Formula  Space group  Functional  Result  lab value
trigonal Rb₂GeF₆  -  r²SCAN  me* (∥ ab) 0.61 m_e; me* along c 0.65 m_e  -
Na₂PmSmS₄ (sodium promethium samarium sulfide)  #10  r²SCAN  E(VB) − E(VB−1) 0.00 eV  -
Sr-Mg-Al compound Sr₃MgAl₈  #160  r²SCAN  intensity reflection coefficient at 450 nm 63 %; intensity reflection coefficient at 550 nm 63 %; intensity reflection coefficient at 633 nm 64 %; intensity reflection coefficient at 650 nm 65 %  -
La₂Li₂O₂TeSe  #99  r²SCAN shifted to the HSE06 gap  E_onset (direct absorption, α = 1/μm) 3.39 eV; calculated absorption edge offset above Eg 0.35 eV; E_onset (direct absorption, α = 10/μm) 3.90 eV; optical absorption coefficient for vertical transitions at a wavelength of 589 nm 0.00 per μm; ideal PCE at 0.5 μm absorber thickness (direct transitions only) 1.9 %  -
Rb2ZnPu3O12  R-3m  r²SCAN shifted to the HSE06 gap  calculated absorption edge offset above Eg 0.04 eV; E_onset (direct absorption, α = 10/μm) 2.70 eV; optical absorption coefficient for vertical transitions at a wavelength of 589 nm 0.00 per μm; ideal PCE at 0.5 μm absorber thickness (direct transitions only) 8.6 %  -
Hf-Ta-In compound Hf₆TaIn₅  #65  r²SCAN  Hf 5d contribution to N(EF) in states per eV per Hf atom 0.76; Ta 5d contribution to N(EF) in states per eV per Ta atom 0.76; In 5s contribution to N(EF) in states per eV per In atom 0.016; In 5p contribution to N(EF) in states per eV per In atom 0.23  -
BaNiAgP (barium nickel silver phosphide)  #129  r²SCAN  dNN(Ni–P) 2.25 Å; Ag–Ag nearest-neighbor distance 2.77 Å; dNN(Ba–P) 3.24 Å  -
antiperovskite AlLu₃C  -  r²SCAN  free-carrier plasma frequency 1.11 eV; root-mean-square Fermi velocity 3.40 ×10⁵ m/s; ρλ 143 ×10⁻¹⁶ Ω m²  -
Cs2TaSBr5  I4mm  r²SCAN+rVV10 shifted to the HSE06 gap  index of refraction at 589 nm for light polarized perpendicular to the c-axis 2.07; refractive index at 589 nm for light polarized along c 2.17  -
C₉H₁₁Cl₃N₂O₃  #2  r²SCAN+rVV10  electron DOS mass mde 9.7 m_e; effective density of states in the conduction band at 300 K 7.5e+20 per cm³; energy of the next conduction band above the lowest one 0.05 eV; effective hole mass 9.8 m_e; effective hole mass for density of states calculations 6.8 m_e; valence-band effective DOS at 300 K 4.5e+20 per cm³  -
C14H14N2O4  P-1  r²SCAN+rVV10  mean atomic volume 9 Å³/atom  volume = 9.09 Å³/atom (120 K, diffraction)
Sr2Au3Ga4Bi  P-4m2  r²SCAN  D_calc 9.12 g/cm3  -